Computed values

| crystal | symmetry | functional | remark | result | experiment |
|---|---|---|---|---|---|
| FeCuSb2 | P-3m1 | r2SCAN meta-GGA | - | mean Bader charge on iron atoms 0.24 e; mean Bader charge on copper atoms -0.03 e; mean Bader charge on antimony atoms -0.10 e | - |
| Co$_{4}$Fe$_{3}$Ir | P4/mmm | r2SCAN meta-GGA | - | V/N 11.8 A^3/atom | - |
| Tl2TbScTe4 | P2/m | r2SCAN+rVV10 shifted to the HSE06 gap | - | n (E ∥ b, λ = 589 nm) 3.81; refractive index at 589 nm for light polarized almost perpendicular to the bc plane 3.83; RI at 589 nm (7° from the c axis) 3.91 | - |
| La2Rh3Cu | R-3m | r2SCAN meta-GGA | - | La 5d contribution to N(E$_{F}$) in states per eV per La atom 0.39; La 4f contribution to N(E$_{F}$) in states per eV per La atom 0.043; Rh 4d contribution to N(E$_{F}$) in states per eV per Rh atom 0.52; Cu 3d contribution to N(E$_{F}$) in states per eV per Cu atom 0.26 | - |
| Cu$_{4}$PdZn$_{5}$ | P4/mmm | r2SCAN meta-GGA | - | elastic shear modulus 33.7 GPa; elastic modulus 93.5 GPa; Poisson's ratio ν 0.39; density 8.95 g/cm³; bulk modulus (K) 139 GPa; universal elastic anisotropy (A$_{U}$) 27 | - |
| Zr4Co2In3Sn2 | P2/m | r2SCAN meta-GGA | - | avg. Bader vol. (Zr) 15.9 Å³; avg. Bader vol. (Co) 16.8 Å³; avg. Bader vol. (In) 24.9 Å³; avg. Bader vol. (Sn) 26.2 Å³ | - |
| Ba2PdZrO6 | Fm-3m | r2SCAN shifted to the HSE06 gap | - | energy at which direct absorption first reaches 10 per micrometre 3.44 eV; direct contribution to the absorption coefficient at 589 nm 0.00 per μm; maximum theoretical PV efficiency for a 0.5-micrometer-thick absorber (direct absorption only) 5.2 % | - |
| Au$_{2}$LaSn | P6$_{3}$/mmc | r2SCAN meta-GGA | - | unscreened free-electron (Drude) plasma energy 4.32 eV; minimum unscreened ħω_p over polarizations 3.03 eV; lowest-energy plasmon 12.27 eV; quasi-static Q$_{LSPR}$ (−ε$_{1}$/ε$_{2}$) at 633 nm 0.04; solar absorptance α$_{s}$ (opaque) 42 %; visible light transmission (VLT) through a 10 nm film 30 % | - |
| Al$_{3}$Ge$_{2}$KO$_{9}$ | P6$_{3}$/mmc | r2SCAN meta-GGA | - | E$_{form}$ -2.63 eV per atom | - |
| Ir$_{2}$Re | Cmcm | r2SCAN meta-GGA | - | Re 5d contribution to N(E$_{F}$) in states per eV per Re atom 0.46; Ir 5d contribution to N(E$_{F}$) in states per eV per Ir atom 0.48 | - |
| Y4IrAl | F-43m | r2SCAN meta-GGA | - | avg. Bader vol. (Y) 20.6 Å³; avg. Bader vol. (Ir) 37.1 Å³; avg. Bader vol. (Al) 33.8 Å³ | - |
| ordered BaIn$_{1.5}$Al$_{2.5}$ | P$\bar{4}$m2 | r2SCAN meta-GGA | - | volume-specific absorption cross-section σ$_{abs}$/V of a small sphere in H₂O (400–700 nm) 11 μm²/μm³; volume-specific absorption cross-section σ$_{abs}$/V of a small sphere in H₂O (700–1350 nm) 4.3 μm²/μm³ | - |
| LiO$_{8}$Ru$_{2}$Sr | C2/m | r2SCAN meta-GGA | - | avg. Bader vol. (Li) 3.1 Å³; avg. Bader vol. (Sr) 17.7 Å³; avg. Bader vol. (Ru) 12.2 Å³; avg. Bader vol. (O) 16.5 Å³ | - |
| Nb$_{4}$PtS$_{8}$ | P6$_{3}$/mmc | r2SCAN meta-GGA | metallic, and in good metals electrons carry most of the heat | bulk/shear modulus ratio 1.96; v$_{l}$ 5.18 km s⁻¹; v$_{t}$ 2.85 km s⁻¹; average sound velocity 3.18 km s⁻¹; θ$_{Debye}$ 360 K; theoretical minimum κ$_{L}$ 0.87 W/(m K) | - |
| Y4GeSe2 | Cmcm | r2SCAN+rVV10 | - | calculated bandgap 0.00 eV | - |
| AlCa$_{2}$Cu$_{3}$Ga$_{4}$ | P$\bar{4}$m2 | r2SCAN meta-GGA | - | elastic shear modulus 37.0 GPa; elastic modulus 95.9 GPa; Poisson's ratio ν 0.29; density 5.37 g/cm³; bulk modulus (K) 77.3 GPa; universal elastic anisotropy (A$_{U}$) 0.33 | - |
| C$_{2}$CuGaTi$_{4}$ | P$\bar{6}$m2 | r2SCAN meta-GGA | - | Ti 3d contribution to N(E$_{F}$) in states per eV per Ti atom 0.75; Cu 3d contribution to N(E$_{F}$) in states per eV per Cu atom 0.15; Ga 4s contribution to N(E$_{F}$) in states per eV per Ga atom 0.025; Ga 4p contribution to N(E$_{F}$) in states per eV per Ga atom 0.17; C 2p contribution to N(E$_{F}$) in states per eV per C atom 0.065 | - |
| Ba$_{2}$CuGa$_{6}$Rh | R$\bar{3}$m | r2SCAN meta-GGA | metallic, and in good metals electrons carry most of the heat | bulk/shear modulus ratio 2.05; v$_{l}$ 4.15 km s⁻¹; v$_{t}$ 2.26 km s⁻¹; average sound velocity 2.52 km s⁻¹; θ$_{Debye}$ 267 K; theoretical minimum κ$_{L}$ 0.61 W/(m K) | - |
| Cs2GeS3 | C2/m | r2SCAN+rVV10 | - | E$_{form}$ -1.16 eV per atom | - |
| GaLa$_{2}$Mg | P4/mmm | r2SCAN meta-GGA | - | mean Bader charge on lanthanum atoms 0.91 e; mean Bader charge on magnesium atoms -0.27 e; mean Bader charge on gallium atoms -1.55 e | - |
| CeMnI6 | P-31m, no. 162 | r2SCAN+U+rVV10 | - | paramagnetic Curie–Weiss temperature 3.5 K | - |
| Co$_{4}$NbPt | F$\bar{4}$3m | r2SCAN meta-GGA | - | density 11.5 g/cm³ | - |
| InNbO$_{4}$ | Cmcm | r2SCAN meta-GGA | - | calculated bandgap 3.90 eV | - |
| AlPt$_{2}$YZn | I$\bar{4}$m2 | r2SCAN meta-GGA | - | Y 4d orbital occupancy per atom 1.9; band center ε_4d − E$_{F}$ of occupied Y states -3.01 eV; Pt 5d orbital occupancy per atom 9.1; band center ε_5d − E$_{F}$ of occupied Pt states -3.76 eV; Zn 3d orbital occupancy per atom 10; band center ε_3d − E$_{F}$ of occupied Zn states -7.52 eV | - |
| Bi$_{2}$CoHf$_{2}$Rh | Pm | r2SCAN meta-GGA | - | m$_{e}$* at 5° from the (100) plane normal 1.0 mₑ; electron effective mass along b 1.6 mₑ; electron effective mass at 5° from the c axis 2.3 mₑ | - |
| Al$_{2}$CRhTa$_{3}$ | Fd$\bar{3}$m | r2SCAN meta-GGA | - | reflectance trough wavelength 540 nm; dip reflectance 49 % | - |
| C15 Cr$_{2}$Ti | - | r2SCAN meta-GGA | - | V/N 13.2 A^3/atom | Cr2Ti (P63/mmc): volume = 14.05 Å³/atom (diffraction) |
| Cl$_{6}$LaPbRb | P$\bar{3}$1c | r2SCAN+rVV10 | - | elastic shear modulus 4.3 GPa; elastic modulus 11.7 GPa; Poisson's ratio ν 0.37; density 3.38 g/cm³; bulk modulus (K) 12.4 GPa; universal elastic anisotropy (A$_{U}$) 2.6 | - |
| F$_{7}$Hg$_{3}$Rb | C2/m | r2SCAN meta-GGA | - | electron DOS effective mass 0.44 mₑ; N$_{c}$ at room temperature 7.2e+18 cm^-3; E$_{CB2}$ − E$_{CB1}$ 3.60 eV; hole effective mass 3.7 mₑ; DOS effective mass m*$_{DOS}$ (holes) 8.2 mₑ; effective valence band density of states (300 K) 5.9e+20 cm^-3 | - |
| AuInO$_{2}$ | P6$_{3}$/mmc | r2SCAN with spin–orbit coupling | - | VB spin splitting 0.00 meV; VB spin-splitting coefficient α 0.00 eV Å; conduction band spin-splitting energy 0.00 meV; conduction-band spin-splitting coefficient α 0.00 eV Å | - |
| Cu5Sn2S7 | Cc | r2SCAN meta-GGA | - | shortest Cu–S distance 2.27 Å; shortest Sn–S distance 2.42 Å | - |
| Nb2Co2Zn | P4/mbm | r2SCAN meta-GGA | - | mean Bader charge on niobium atoms 1.05 e; mean Bader charge on cobalt atoms -0.96 e; mean Bader charge on zinc atoms -0.17 e | - |